DFT results

Compound & Symmetry & System & Method & Remark & Highest-frequency Γ mode without LO–TO splitting [cm⁻¹] & lab value \\
\hline
MgTaReZn intermetallic & F-43m, cubic & - & MACE-MPA-0 (machine-learned potential) & without LO-TO splitting & 305 & - \\
CdZnO2 & P-4m2 & - & WC & without LO-TO splitting & 510 & - \\
3C-SiC & F-43m & -1.2% uniaxial strain along [001] & DFT-LDA & without LO-TO splitting & 805 & unstrained SiC (3C (zinc blende), F-43m): highest zone-centre phonon = 797.5 cm⁻¹ (292 K, FTIR reflectance) \\
Sr2Zr2P3Cl3 & Amm2 & - & PET-OMAD-S (machine-learned potential) & without LO-TO splitting & 400 & - \\
hexagonal ReB2 & P63/mmc & +2% uniaxial strain along [1-100], other dimensions held & PET-OMat-S (machine-learned potential) & without LO-TO splitting & 761 & - \\
NaTaSO2 & P4/mmm & - & r²SCAN & doubtful; without LO-TO splitting & 500 & - \\
magnesium zinc oxide (MgZn3O4) & P3m1, trigonal & - & GGA-PBEsol & without LO-TO splitting & 583 & - \\
Si2N2O & Cmc21 & -3% biaxial strain in the (010) plane, other dimensions held & GGA-PBEsol & without LO-TO splitting & 1080 & - \\
GeSi5N8 & Pm, monoclinic & +1.5% uniaxial strain along [010] & GGA-PBE & without LO-TO splitting & 1006 & - \\
Zn4SSeTe2 & Pm, monoclinic & - & SevenNet-0 (machine-learned potential) & without LO-TO splitting & 235 & - \\
thallium indium phosphide (TlIn2P3) & P3m1, trigonal & +4.5% uniaxial strain along [1-100] & SevenNet-l3i5 (machine-learned potential) & without LO-TO splitting & 320 & - \\
AlBNP & P-6m2, hexagonal & - & r2SCAN+rVV10 & without LO-TO splitting & 1041 & - \\
Cd2SSe & P3m1, trigonal & - & GGA-PBE & without LO-TO splitting & 248 & - \\
Mg3HgSe4 & Pm & - & PET-OMat-S+D3(BJ) (machine-learned potential) & without LO-TO splitting & 305 & - \\
In2GaN3 & P-3m1 & +2.25% biaxial strain in the (10-10) plane & DFT-LDA & without LO-TO splitting & 557 & - \\
B2NP & P-6m2, hexagonal & - & rev-vdW-DF2 & without LO-TO splitting & 1340 & - \\
Ta2O5 & Cmmm & - & GGA-PBEsol & without LO-TO splitting & 849 & - \\
rubidium potassium chloride (RbKCl2) & P4/mmm, tetragonal & +0.5% uniaxial strain along [100] & GGA-PBE & without LO-TO splitting & 134 & - \\
Sb3AlPAs3 & Pm, monoclinic & - & PET-OMAD-S (machine-learned potential) & without LO-TO splitting & 270 & - \\
bismuth ruthenium oxide (BiRuO3) & R3c, rhombohedral & - & PET-OMat-S (machine-learned potential) & without LO-TO splitting & 526 & - \\
HfSnSi2O8 & I-4, tetragonal & - & SevenNet-0 (machine-learned potential) & without LO-TO splitting & 852 & - \\
B2NAs & R3m & - & GFN1-xTB (tight binding) & without LO-TO splitting & 934 & - \\
Pd4GeSi3 & Pm, monoclinic & - & PET-OMat-S (machine-learned potential) & without LO-TO splitting & 351 & - \\
PbSnAs2 & P-6m2 & - & PET-MAD-S 1.6 (machine-learned potential) & without LO-TO splitting & 169 & - \\
rutile NiF2 & P42/mnm, tetragonal & +1.6% biaxial strain in the (001) plane & GGA-PBEsol & without LO-TO splitting & 470 & - \\
scandium indium gallium oxide (Sc2InGaO6) & R3, rhombohedral & - & GGA-PBEsol & without LO-TO splitting & 637 & - \\
indium tin telluride (InSnTe2) & P4/mmm, tetragonal & -0.5% biaxial strain in the (001) plane & GGA-PBEsol & without LO-TO splitting & 101 & - \\
Ru6GeSi & R-3m, rhombohedral & - & PET-OMat-S (machine-learned potential) & without LO-TO splitting & 389 & - \\
Pd2InGe & Pmn21 & - & PET-OMAD-S (machine-learned potential) & without LO-TO splitting & 234 & - \\
rubidium tantalum niobium oxide (Rb2TaNbO6) & Fm-3m, cubic & - & MACE-MPA-0 (machine-learned potential) & without LO-TO splitting & 824 & - \\
Zr2Ti2CN3 & R3m, rhombohedral & - & PET-OMAD-S (machine-learned potential) & without LO-TO splitting & 639 & - \\
zirconium nitride (ZrN) & P63/mmc, hexagonal & - & r²SCAN & without LO-TO splitting & 623 & - \\